First-principles data

orthorhombic LaGe5 (Immm)
functional: PET-OMAD-S (machine-learned potential)
formation enthalpy: -0.34 eV atom⁻¹

cubic Na3Sb (Fm-3m)
functional: vdW-DF3-opt1
atomic volume: 25.6 Å³ per atom
experimental value: Na3Sb (P63/mmc): volume 29.48 Å³/atom (diffraction)

orthorhombic AlMoSi (Fdd2), on the lattice of TaAlSi
functional: DFT-HSE06
calculated band gap E_g: 0.00 eV

cubic SnAu2Li (Fm-3m)
functional: vdW-DF-cx
atomic volume: 18.0 Å³ per atom